Simulation summary

compound, space group, case, functional, remark, result, expt.
Cd3HgS2Te2, R3m, -, DFT-PBEsol, -, ΔHf -0.39 eV/atom, -
monoclinic benzene (C6H6), P21/c, at 1 GPa, DFT (LDA), -, average electron effective mass 1.07 m_e, -
Sr3Mg3SeTeS4, C2, -, PET-MAD-S 1.6 (machine-learned potential), -, lowest ω_opt(Γ) (< 0 if imaginary) 58.32 cm^-1, -
AuBGeS4, I-4, -, DFT (r2SCAN), -, lowest ω_opt(Γ) (< 0 if imaginary) 34.91 cm^-1, -
CuMo8, I4/mmm, -, DFT-PBEsol, -, density of states N(E) averaged over approximately EF ± 0.2 eV 0.787 states/eV per atom, -
Ni3GeS4, Pmm2, -, SevenNet-l3i5 (machine-learned potential), -, Voigt–Reuss–Hill shear modulus 18.96 GPa; Young's modulus E in the Hill approximation 53.12 GPa; ν_VRH 0.401; polycrystalline longitudinal sound velocity 4.980 km/s; transverse wave speed cT in a polycrystalline solid 2.024 km/s; elastic Debye temperature θD 265.8 K, -
Co3GeSi, Cmcm, -, PET-OMat-S (machine-learned potential), -, B0 183 GPa, -
silver zinc tantalum oxide AgZnTaO4, I-4, -, CHGNet 0.3.0 (machine-learned potential), -, B0 41 GPa, -
sodium manganese fluoride Na2MnF6, P-31m, spins alternating (11-20) planes, DFT-PBEsol, -, magnetization M 0.00 μ_B/atom, -
strontium ruthenium iron oxide SrRuFeO6, P-31c, -1.5% biaxial strain in the (0001) plane, DFT (r2SCAN), -, mean atomic volume 12.9 Å3/atom, -
Ti2Si2O7, C2/m, on the lattice of Sc2Si2O7, MVS, -, largest on-site spin moment 0.894 Bohr magnetons, -
chalcopyrite CuAlS2, I-42d, +2.25% shear strain between [100] and [001], sX-LDA, -, theoretical band gap Eg 3.24 eV, "unstrained CuAlS2 (chalcopyrite, I-42d): band gap = 3.5 eV (direct)"
lithium manganese arsenide LiMnAs, P4/nmm, -, DFT (LDA), not the ground state, density of states N(E) averaged over approximately EF ± 0.2 eV 0.580 states/eV per atom; spin polarization ratio near the Fermi energy -29.47 %; largest on-site spin moment 1.520 Bohr magnetons; magnetocrystalline anisotropy energy (positive for an easy axis) 0.069 meV atom⁻¹; magnetocrystalline anisotropy energy density (positive for an easy axis) 0.736 MJ/m³; orbital magnetic moment of the most magnetic element 0.049 Bohr magnetons, "LiMnAs (tetragonal, antiferromagnetic, P4/nmm): ordered moment = 3.72 μB (for Mn, 1.6 K, neutron powder diffraction)"
A15 V3Si, Pm-3n, -, PET-OMat-S (machine-learned potential), -, Voigt–Reuss–Hill shear modulus 70.57 GPa; Young's modulus E in the Hill approximation 186.4 GPa; C11 241.9 GPa; C12 139.1 GPa; C44 87.24 GPa; ν_VRH 0.321, "Young's modulus = 213 GPa (ultrasonic), C11 = 233.6 GPa (single crystal, 77 K, ultrasonic), C12 = 151 GPa (A15, single crystal, 77 K), C44 = 81 GPa (300 K), Poisson's ratio = 0.298"
intermetallic BaYPb, I4/mmm, -, GAM, -, ΔHf -0.18 eV/atom, -
C14H10Cl4FeO2S7, P-1, at 4 GPa, r2SCAN+D3(BJ), -, d_max from H to its first coordination shell 1.088 Å; volume change -16.53 %, -
C4H6Cl10Ge4, P-1, +1% uniaxial strain along [010], rVV10, -, mean atomic volume 19.0 Å3/atom, -
iron tin tantalum oxide FeSn2TaO8, Immm, -, MACE-MPA-0 (machine-learned potential), not the ground state, Voigt–Reuss–Hill shear modulus 85.31 GPa; Young's modulus E in the Hill approximation 221.2 GPa; ν_VRH 0.296; polycrystalline longitudinal sound velocity 6.534 km/s; transverse wave speed cT in a polycrystalline solid 3.516 km/s; elastic Debye temperature θD 509.4 K, -
ordered Hf1.5Ti0.5O, C2/m, -, SevenNet-0 (machine-learned potential), -, ΔHf -1.68 eV/atom, -
Zn2HgSe2Te, Cm, -, hybrid DFT (HSE06), doubtful: it includes the strain energy of another functional's geometry, ΔHf -0.60 eV/atom, -
LiIO3, P63, -, DFT (LDA), -, mean atomic volume 12.1 Å3/atom, volume = 13.44 Å³/atom (diffraction)
intermetallic TaV2Ni6Zn3, Cmmm, -, DFT (r2SCAN), -, length of lattice vector a 3.694 Å; length of lattice vector b 11.13 Å; c-axis length 7.001 Å; calculated density 9.588 g/cm³; avg. NN distance rNN 2.505 Å, -
Sc4SbTe3, Pmm2, -, DFT-PBEsol, -, elastic Debye temperature θD 298.7 K, -
intermetallic Ni3Pb4, C2/m, -, DFT (LDA), -, theoretical band gap Eg 0.00 eV, -